Compound & Space group & System & Method & Result & measured \\
\hline
ZnNaSeH & R-3m, No. 166 & +0.75% biaxial strain in the (11-20) plane & r2SCAN & lowest ω$_{opt}$(Γ) (< 0 if imaginary) 48.93 cm⁻¹; orientationally averaged electronic relative permittivity ε$_r$,∞ 4.591; static refractive index n(0) averaged over directions 2.143 & - \\
AlTlHgSeTe$_3$ & P1, No. 1 & - & PBEsol & modulus of rigidity (Hill average) 15.04 GPa; E$_{VRH}$ 38.36 GPa; isotropic Poisson ratio (VRH) 0.275; polycrystalline longitudinal sound velocity 2.688 km s⁻¹; transverse acoustic velocity v$_T$ in polycrystalline form 1.497 km s⁻¹ & - \\
L11 CuPt & - & - & PBEsol & in-plane ρλ product 6.712 10⁻¹⁶ Ω m²; (ρλ)_c 14.78 10⁻¹⁶ Ω m² & - \\
Fe7Al2 & P-3m1 & - & PBEsol & net magnetization 1.54 Bohr magnetons per atom & - \\
TaInO$_4$ & Cmmm, No. 65 & +1% uniaxial strain along [100] & PET-OMat-S (machine-learned potential) & mean atomic volume 12.9 Å³/atom & unstrained TaInO4 (P2/c): volume = 11.98 Å³/atom (diffraction) \\
AlN & R3m, No. 160 & +1.6% uniaxial strain along [0001], other dimensions held & r2SCAN & average nearest-neighbor distance 1.896 Å; shortest center-to-vertex distance in the N coordination polyhedron 1.894 Å; largest N–ligand distance in the first coordination shell 1.917 Å & - \\
CaNi3In2 & P6/mmm & - & PBEsol & density of states within about 0.2 eV of the Fermi energy 0.429 states/eV per atom; modulus of rigidity (Hill average) 55.32 GPa; E$_{VRH}$ 140.3 GPa; single-crystal elastic constant C11 153.2 GPa; single-crystal elastic constant C12 52.19 GPa; single-crystal elastic constant C13 73.01 GPa & - \\
Cs2MoOBr5 & I4mm & +3% biaxial strain in the (001) plane, other dimensions held & HSE06 & calculated band-gap energy 2.60 eV & - \\
ordered Sr$_{0.5}$Ca$_{0.5}$O & P4/mmm, No. 123 & at 4 GPa & DSH & calculated band-gap energy 6.46 eV & - \\
H$_2$Cd$_2$O$_3$ & P-3m1, No. 164 & - & r2SCAN+D3(BJ) & mean atomic volume 10.9 Å³/atom & - \\
CsRbN3I & P4212 & - & TPSSh & calculated band-gap energy 5.02 eV & - \\
ScLiTe$_2$ & P3m1, No. 156 & - & PBEsol & volumetric mass density 4.634 g/cm3; average nearest-neighbor distance 2.761 Å; cell parameter a 4.146 Å; c-axis length 7.392 Å; mean bond length between the Sc site and its 6 nearest neighbours 2.914 Å & - \\